Calculated properties

HfSnS$_4$ (No. 12), sheet, 2 monolayers; PBE; ionisation energy 6.54 eV
(001)-oriented alpha-magnesium hydride surface, 4.5 Å thick layer; PBEsol+D3(BJ); ionisation energy 4.96 eV
Mg2MnSe3 (C2/m), Sb substituting for Se (site 2 of 2), 1 in 18; SevenNet-l3i5 (machine-learned potential); substitution energy E$_{sub}$ 2.40 eV
InAl$_3$N$_2$As$_2$ (No. 6); PBE; E$_{form}$ -0.40 eV per atom
TaAsP, (100) film, about 12 Å thick (on the ordered crystal's own axes); HSE03; work function φ 4.71 eV
MgZnO$_2$ (No. 166), neutral zinc vacancy, 32-site supercell, all Δμ = 0 relative to the elemental phases; SevenNet-0 (machine-learned potential); defect formation energy 4.37 eV
LiGaTe2 (P-4m2); HSE06@PBE; computed largest gap near E$_F$ 1.383 eV; computed gap between the highest occupied and lowest unoccupied levels 1.383 eV; vs experiment: LiGaTe2 (chalcopyrite, I-42d): band gap 2.31 eV
NbMoSe$_4$ (No. 187), substitutional tungsten on the molybdenum site, site fraction 1/4; rev-vdW-DF2; cell parameter a 3.375 Å; c-axis lattice parameter 12.92 Å; ⟨d$_{NN}$⟩ (dopant site, 6-fold coordination) 2.554 Å; relative variation of the volume per atom 0.063 %
Cs$_3$P$_2$Br$_9$ (No. 164); PBEsol; E$_{form}$ -1.17 eV per atom
PtPdSi2 (Pmn21), (010) surface, 16.6 Å film; PBEsol; surface energy σ 1.81 J m⁻²
L12 Au3Ni (Pm-3m), (111) surface, 9.2 Å film; PBEsol; mean distance to the closest neighbouring atom 2.732 Å; film thickness measured between the outermost atomic centers 6.963 Å; shortest interatomic distance 2.682 Å
(001)-oriented Co$_3$Pd$_2$ surface (No. 12), 4.1 Å thick layer; PBEsol; mean distance to the closest neighbouring atom 2.403 Å; film thickness measured between the outermost atomic centers 3.218 Å; shortest interatomic distance 2.327 Å
In$_2$AlPAs$_2$ (No. 8); PBE; CBM effective mass 0.04 m_e
(11$\bar{2}$0)-oriented CdSiCTe surface (No. 160), 7.8 Å thick layer; PBEsol; CBM depth below vacuum 4.36 eV
(100)-oriented SnSiO$_4$ surface (No. 113), 6.7 Å thick layer; HSE06@PBE; computed band gap 3.65 eV
SrAg$_2$Si$_2$ (No. 139), substitutional arsenic on the silicon site, site fraction 1/10; PBE; cell parameter a 4.417 Å; c-axis lattice parameter 10.62 Å; average distance from the dopant site to its nearest neighbor 2.418 Å; relative variation of the volume per atom 1.029 %
KLi$_4$NbO$_5$ (No. 2); PBEsol; cell parameter a 5.758 Å; b lattice parameter 5.886 Å; c-axis lattice parameter 8.184 Å; vs experiment: a = 8.169, b = 5.922, c = 5.897 Å (single crystal, X-ray diffraction, on the paper's own axes)
TaNbAs$_2$O$_{10}$ (No. 99); r²SCAN (remark: doubtful); harmonic average of the effective mass of holes over crystal directions 2.574 m_e
wurtzite CdSe (P63mc), (10-10) surface, 3.7 Å film; rVV10; ionisation energy 5.51 eV; vs experiment: CdSe (P63mc): ionisation energy 6.62 eV (photoemission)
(11$\bar{2}$0)-oriented Ga$_3$AlN$_4$ surface (No. 156), 8.0 Å thick layer; PBE; ionisation energy 5.73 eV
C54-titanium disilicide; LDA; near-Fermi-level density of states (DOS, window half-width ≈ 0.2 eV) 0.372 states/eV per atom
(11$\bar{2}$0)-oriented InGaAlAs$_3$ surface (No. 156), 8.3 Å thick layer; HSE06; CBM depth below vacuum 3.69 eV
SiC (Pmma), (100) surface, 6.0 Å film; PBEsol; near-Fermi-level density of states (DOS, window half-width ≈ 0.2 eV) 0.202 states/eV per atom
(010)-oriented PtNiSi$_2$ surface (No. 26), 17.4 Å thick layer; PBEsol; surface energy σ 2.34 J m⁻²
Na$_2$CdSnTe$_4$ (No. 121); PET-OMAD-S (machine-learned potential); E$_{form}$ -0.50 eV per atom
Sn$_2$Cu$_5$Te$_7$ (No. 5); PBEsol; cell parameter a 13.47 Å; b lattice parameter 6.019 Å; c-axis lattice parameter 9.521 Å; lattice parameter β (conventional cell) 98.07 °; vs experiment: a = 13.549, b = 6.052, c = 9.568 Å (on the paper's own axes)
HfTiS$_2$Se$_2$, substitutional chlorine on the sulfur site in a sheet, site fraction 1/12; PBEsol; substitution energy E$_{sub}$ -0.63 eV
LaScTaNbO$_8$ (No. 82); PBE; CBM effective mass 2.60 m_e
(100)-oriented tetragonal zirconia surface, 7.2 Å thick layer; PBEsol; computed minimum direct band gap 3.496 eV; vs experiment: ZrO2 (tetragonal, P42/nmc): smallest direct gap 5.87 eV (film, nanostructure, 5 nm layers in Al2O3 nanolaminate, Al2O3 absorption subtracted, optical transmission and reflection)
RuSe2 (Pnnm), (100) surface, 4.9 Å film; PBEsol (remark: doubtful: it includes the strain energy of another functional's geometry); surface energy σ 1.84 J m⁻²
alpha-cristobalite SiO2 (P41212), (001) surface, 10.6 Å film; r²SCAN; CBM depth below vacuum 4.14 eV; vs experiment: SiO2 (amorphous): electron affinity 0.9 eV (300 K, approximate)
boron thiophosphate (No. 23), neutral boron vacancy, 36-atom simulation cell, +2.4% equibiaxial strain parallel to (001); rev-vdW-DF2 (remark: doubtful: the moment doesn't fit the electron count, so bands are partly filled on this k-mesh); net μ$_{spin}$ per cell 2.833 μB; largest local magnetic moment (spin contribution) 0.329 μB